Simulation summary

Al$_7$P$_2$As$_5$ in R3m, no. 160, at the lattice parameters of Ga$_7$P$_2$As$_5$
functional: LDA
theoretical smallest direct gap: 2.052 eV

NaMnSb in P4/nmm, no. 129, -1% [100] uniaxial strain
functional: LDA
largest spin moment on one atom: 4.486 μB
observed: unstrained NaMnSb (P4/nmm): ordered moment = 4.08 μB (for Mn, at 24 K, by neutron diffraction)

C$_5$As$_4$ in R3c, no. 161
functional: PBEsol+D3(BJ)
remark: doubtful
electron effective mass: 3.11 electron masses

Al$_2$CO (aluminum monoxycarbide) in P-4m2, no. 115, (001) plane strained biaxially by +3%
functional: PBEsol
volume: 11.3 Å³ per atom

CaZnGeS$_4$ in I-4, no. 82
functional: PET-OMat-S+D3(BJ) (machine-learned potential)
lowest optical phonon at the zone centre (negative if imaginary): 98.04 cm⁻¹

PtNi$_3$O$_6$ in R3, no. 146
functional: PBEsol
shear modulus (Hill average): 82.48 GPa
Young's modulus (Hill average): 220.4 GPa
elastic constant C11: 344.6 GPa
elastic constant C12: 180.9 GPa
elastic constant C13: 172.0 GPa
elastic constant C33: 287.8 GPa

BaZnCd3 in I4mm, on the lattice of BaZnIn3
functional: PBEsol
remark: without LO-TO splitting
highest zone-center phonon: 132 cm⁻¹

HfNbN$_2$ in Pmma, no. 51
functional: PBEsol
elastic Debye temperature: 575.5 K

Fe$_3$PbSn$_2$ in P6/mmm, no. 191
functional: PBEsol
remark: not the ground state; without LO-TO splitting
highest zone-center phonon: 257 cm⁻¹

tetragonal germanium phosphide in I4mm, no. 107
functional: r²SCAN
volume: 17.8 Å³ per atom
observed: GeP (C2/m): volume = 20.75 Å³/atom (90 K, diffraction)

α-tin
functional: mBEEF
theoretical band gap: 0.00 eV
observed: band gap = 0.0 eV (α, 0 K)

SrCuNiP$_2$ in I-4m2, no. 119
functional: PBEsol
theoretical band gap: 0.00 eV

ordered MgSnP$_{0.5}$As$_{1.5}$ in C2, no. 5
functional: LAK
formation energy: -0.40 eV per atom

LaAuSn in P63mc, +1% biaxial strain in the (0001) plane
functional: r²SCAN
lowest optical phonon at the zone centre (negative if imaginary): 50.01 cm⁻¹

VB$_2$ (vanadium diboride) in R-3m, no. 166
functional: PET-OMAD-S (machine-learned potential)
lowest optical phonon at the zone centre (negative if imaginary): 292.9 cm⁻¹

ordered Hg$_{0.5}$Zn$_{0.5}$Se in Pmn2$_1$, no. 31
functional: PBEsol
formation energy: -0.42 eV per atom

LuTaO$_4$ (lutetium tantalate) in P2/c, no. 13, +0.8% [010] uniaxial strain
functional: PBEsol
lowest optical phonon at the zone centre (negative if imaginary): 94.25 cm⁻¹

AgCuPS$_4$ in I-4, no. 82, (001) plane strained biaxially by -3%
functional: r²SCAN
volume: 21.3 Å³ per atom

CdCuO$_2$ in I-42d, no. 122
functional: MACE-MPA-0 (machine-learned potential)
remark: without LO-TO splitting
highest zone-center phonon: 429 cm⁻¹

Mg$_2$GaSi in Amm2, no. 38, -2.25% strain along [100], no Poisson relaxation
functional: PBEsol
lowest optical phonon at the zone centre (negative if imaginary): 121.5 cm⁻¹

Al$_2$BP$_2$As in I-4m2, no. 119
functional: PBEsol
formation energy: -0.23 eV per atom

ordered AlP$_{0.25}$As$_{0.75}$ in Amm2, no. 38, at a pressure of 4 GPa
functional: WC
theoretical smallest direct gap: 1.200 eV

ordered Mg$_{0.8}$Hg$_{0.2}$Se$_{0.4}$Te$_{0.6}$ in Imm2, no. 44
functional: TASK
electron effective mass: 0.31 electron masses

ordered Cd$_{0.75}$Hg$_{0.25}$Se in R3m, no. 160
functional: PET-MAD-S 1.6 (machine-learned potential)
volume: 29.1 Å³ per atom